DFT results

Q: What does r²SCAN give for a (11-20)-oriented As₂Be₂Mg surface [P-3m1, trigonal] (15.1-Å-thick slab)?
A: The electron affinity is 3.6 eV.

Q: What does HSEsol give for a neutral In vacancy in InGa3N4 [P3m1] (32-atom cell) (remark: doubtful)?
A: The calculated widest gap near the Fermi level is 0.722 eV and the net spin moment of the cell is 3 μB.
In experiments on In0.25Ga0.75N (alloy, wurtzite, P63mc), the band gap is 2.71 eV (film, spectroscopic ellipsometry).

Q: What does PBEsol+D3(BJ) give for a (11-20)-oriented S surface [Pm-3m, cubic] (8.9-Å-thick slab) (remark: doubtful: it includes the strain energy of another functional's geometry)?
A: The surface energy is 0.7 J/m².

Task: estimate the PBE result for a neutral fluorine vacancy in NaCl-type CsF (32-atom supercell).
Answer: net spin moment of the cell 1 μB and largest spin moment on one atom 0.018 μB

Task: estimate the PBE result for a neutral palladium vacancy in PdPtSi₂ [P2₁/m, monoclinic] (32-atom supercell).
Answer: density of states within about 0.4 eV of the Fermi level 0.255 states/eV per atom

Q: What does PET-OMat-S+D3(BJ) (machine-learned potential) give for a two-dimensional structure of Al₃GaIn₂Te₆ (remark: doubtful: the cell and its end members may not have kept one structure)?
A: The energy of mixing from GaAlTe2 and InAlTe2 as such sheets is -0.210 meV/atom.

Q: What does PBE+D3(BJ) give for a two-dimensional structure of PtSSe₃Sn [Pm, monoclinic] (2 layers thick) (remark: doubtful)?
A: The ionization potential is 5.2 eV.

Q: What does MS2 give for a two-dimensional structure of SSb₂SeTe (remark: doubtful)?
A: The ionization potential is 5.2 eV.

Q: What does PBEsol give for zirconium substituting for scandium in Al₂InN₅Sc₂ [R-3m, rhombohedral] (dopant: Zr, 25%)?
A: The lattice constant a is 3.084 Å, the lattice constant c is 37.89 Å, the mean distance from the doped site to its 6 nearest neighbours is 2.269 Å and the change in volume per atom is 0.847 %.

Task: estimate the PBEsol result for a (110) surface slab of Ni₂Pt (film thickness ~8 Å, {100}-oriented with respect to the parent cubic axes, Au in place of the outermost Pt).
Answer: work function 5.2 eV

Q: What does PBEsol give for As₅In₆P [Cm, monoclinic]?
A: The calculated band gap is 0.0 eV.

Task: estimate the PBE+D3(BJ) result for the (11-20) surface of In2AsSb [P3m1] (6.7 Å film).
Answer: ionization potential 5.0 eV

Q: What does PBEsol give for a two-dimensional structure of SeTeW (remark: doubtful)?
A: The ionization potential is 4.7 eV.

Task: estimate the PBEsol result for O₄TaTi [Cmmm, orthorhombic].
Answer: lattice constant a 6.619 Å, lattice constant b 6.747 Å, lattice constant c 2.984 Å, density 7.298 g/cm³, mean distance to the nearest neighbour 1.997 Å and mean distance from Ta to its 6 nearest neighbours 2.012 Å

Task: estimate the PBEsol result for SnO2 [Pbca].
Answer: volume 13 Å³ per atom
Measurements on SnO2 (P42/mnm) find a volume of 11.92 Å³/atom (diffraction).

Q: What does PBEsol give for tungsten substituting for tantalum in N₃Nb₂Ta [Amm2, orthorhombic] (substituted fraction x = 1/5)?
A: The density of states within about 0.4 eV of the Fermi level is 0.092 states/eV per atom.

Q: What does PBE give for the (11-20) surface of W2CO [P3m1] (4.4 Å film) (remark: doubtful)?
A: The density of states within about 0.2 eV of the Fermi level is 0.315 states/eV per atom.

Q: What does PBE give for a neutral Te-on-Ga antisite (site 2 of 2) in defect chalcopyrite CdGa2Te4 [I-4] (35-atom cell)?
A: The net spin moment of the cell is 1 μB and the largest spin moment on one atom is 0.166 μB.

Task: estimate the PBE result for a (11-20)-oriented CoCu surface [P-6m2, hexagonal] (6.1-Å-thick slab) (remark: doubtful).
Answer: spin polarisation near the Fermi level -70.99 %

Task: estimate the PBE result for a neutral S-on-Te antisite (next to 3 Sb) in a sheet of SnSb2S2Te2 (under -0.5% of biaxial strain in its plane, 28-atom cell, from the pure elements).
Answer: formation energy -0.1 eV

Q: What does HSE06@PBE give for the (11-20) surface of SrZrO2 [R3m] (7.3 Å film) (remark: doubtful: the step to a band edge, which was taken from another method's bands, may not hold here)?
A: The calculated smallest direct gap is 0.353 eV.

Task: estimate the HSE06@PBE result for a (0001)-oriented alpha-quartz GeO₂ surface [P3₁21, trigonal] (7.5-Å-thick slab).
Answer: calculated band gap 4.8 eV
In experiments on bulk GeO2 (hexagonal, quartz type, P3121), the band gap is 6.6 eV.

Q: What does PBE give for the (11-20) surface of Zr2PtNiSn2 [R3m] (6.7 Å film)?
A: The work function is 4.2 eV.

Task: estimate the LDA result for I₄Sb [Imma, orthorhombic] (remark: doubtful).
Answer: density of states within about 0.4 eV of the Fermi level 0.668 states/eV per atom